Simulation summary

When trigonal Fe4Mo2O13 [P312] is calculated with DFT-r2SCAN, the enthalpy of formation is -1.71 eV per atom. When hexagonal RbVF3 [P63/mmc] is calculated with DFT-HSE06, the calculated smallest valence-to-conduction band separation at the same k-point is 4.11 eV. We ran r2SCAN+rVV10 on rhombohedral Rb3SrLa3Se7 [R3m] and found that its crystallographic density Dx is 4.67 g/cm³, its formation energy ΔEcp relative to the most competing phases is 31 meV/atom and its cohesive energy per atom is 4.67 eV per atom. We ran r2SCAN+rVV10 on CsNaBiSb [P212121] and found that its crystallographic density Dx is 4.89 g/cm³, its formation energy ΔEcp relative to the most competing phases is 38 meV/atom and its cohesive energy per atom is 2.28 eV per atom. When tetragonal KNiO2 [P41212] is calculated with r2SCAN+U, the volume per atom is 15.2 Å³ per atom. We ran r2SCAN+rVV10 on monoclinic NaMn2CrO6 [Cm] (remark: the magnetic order is undecided) and found that its net magnetic moment μ is 0.30 μB per atom. We ran DFT-r2SCAN on cubic Nb3Ir4Sn4 [P-43m] and found that its calculated band gap is 0.00 eV. We ran DFT-r2SCAN on cubic NiGa [P213] and found that its enthalpy of formation is -0.40 eV per atom. In the lab, NiGa (Pm-3m) shows a formation enthalpy of -89.7 kJ/mol, or -0.465 eV per atom (give or take 0.02, by high-temperature direct synthesis calorimetry).